At the revPBE+D3 level, Yb (space group Fm-3m) shows a V/N of 33 Å^3/atom. Experiment gives Yb (P63/mmc) a volume of 41.63 Å³/atom (diffraction).
According to PBEsol, OsSb2 (space group Pnnm) has a V/N of 21 Å^3/atom. Measurements on it find a volume of 21.24 Å³/atom (298 K, diffraction).
According to vdW-DF-cx, Nb₅Ga₃ (space group I4/mcm) has a V/N of 17 Å^3/atom. Measurements on Nb5Ga3 (I4/mcm) find a volume of 16.78 Å³/atom (diffraction).
At the PBE level, B₆P (space group R-3m) shows a V/N of 9 Å^3/atom.
At the RPBE level, perovskite LaScO₃ shows a V/N of 14 Å^3/atom. Experiment gives it a volume of 13.31 Å³/atom (diffraction).
According to SCAN, Heusler alloy Ru₂TiGe has a V/N of 14 Å^3/atom.
At the revPBE level, KDP-type NH₆AsO₄ shows a V/N of 11 Å^3/atom. Measurements on it find a volume of 9.53 Å³/atom (diffraction).
According to rev-vdW-DF2, MnPSe₃ (space group R-3) has a V/N of 23 Å^3/atom.
According to r2SCAN+D4, BaSm₂CuO₅ (space group Pnma) has a V/N of 14 Å^3/atom. Experimentally, BaSm2CuO5 (Pnma) has a volume of 14.42 Å³/atom (diffraction).
At the RPBE level, YCl₃ (space group C2/m) shows a V/N of 40 Å^3/atom. When it is measured, the volume is 31.05 Å³/atom (diffraction).
At the revTPSS level, buetschliite (K₂Ca(CO₃)₂) shows a V/N of 14 Å^3/atom. Experimentally, it has a volume of 13.80 Å³/atom (diffraction).
At the HSE06 level, AlB2-type TaB₂ shows a V/N of 9 Å^3/atom. When it is measured, the volume is 8.93 Å³/atom (diffraction).
According to HSEsol, AlB2-type LuB₂ has a V/N of 11 Å^3/atom. When it is measured, the volume is 11.26 Å³/atom (diffraction).
According to PBE, alpha-Na₂B₄O₇ has a V/N of 12 Å^3/atom. In experiments on it, the volume is 10.13 Å³/atom (diffraction).
According to BEEF-vdW, HfAu (space group P4/nmm) has a V/N of 20 Å^3/atom.
According to PBE0, Sr2AlNbO6 (space group Fm-3m) has a V/N of 12 Å^3/atom.
At the BLYP level, TlSe-type TlS shows a V/N of 31 Å^3/atom. In experiments on it, the volume is 25.76 Å³/atom (diffraction).
At the r2SCAN level, spinel CdSc₂S₄ shows a V/N of 22 Å^3/atom.
At the HSE06 level, Ti2AlC MAX phase (space group P63/mmc) shows a V/N of 14 Å^3/atom.
At the HSE06 level, Cu₂MnAl Heusler alloy (space group Fm-3m) shows a V/N of 14 Å^3/atom. As measured, it has a volume of 13.17 Å³/atom (diffraction).
According to SCAN, defect chalcopyrite HgGa2Se4 (space group I-4) has a V/N of 26 Å^3/atom.
At the r2SCAN level, geikielite (MgTiO₃) (space group R-3) shows a V/N of 10 Å^3/atom. In the lab, MgTiO3 (R-3) shows a volume of 10.25 Å³/atom (diffraction).
At the RPBE level, monoclinic NiWO₄ shows a V/N of 11 Å^3/atom. In experiments on it, the volume is 10.65 Å³/atom (diffraction).
According to r2SCANh, 1T-NiTe₂ has a V/N of 23 Å^3/atom. When it is measured, the volume is 22.94 Å³/atom (diffraction).
At the r2SCANh level, 1T-GeI₂ shows a V/N of 38 Å^3/atom. As measured, GeI2 (P-6m2) has a volume of 32.94 Å³/atom (diffraction).
At the HSE06 level, Y₅Sn₃ (space group P6₃/mcm) shows a V/N of 28 Å^3/atom. Experiment gives it a volume of 28.03 Å³/atom (diffraction).
At the BEEF-vdW level, γ-InSe (space group R3m) shows a V/N of 33 Å^3/atom.
At the r2SCAN level, InBr3 (space group C2/m) shows a V/N of 33 Å^3/atom. Measurements on it find a volume of 30.33 Å³/atom (diffraction).
At the HSE06 level, Sn2P2S6 (space group Pc) (remark: it relaxed far from the starting structure) shows a V/N of 25 Å^3/atom. In experiments on it, the volume is 22.86 Å³/atom (diffraction).
According to rev-vdW-DF2, LuNi (space group Pnma) has a V/N of 18 Å^3/atom.
At the HSE06+D3 level, Co₂TiGa (space group Fm-3m) shows a V/N of 12 Å^3/atom. As measured, it has a volume of 12.50 Å³/atom (diffraction).
According to rVV10, spinel CdCr2Se4 (space group Fd-3m) has a V/N of 23 Å^3/atom. In experiments on it, the volume is 22.12 Å³/atom (diffraction).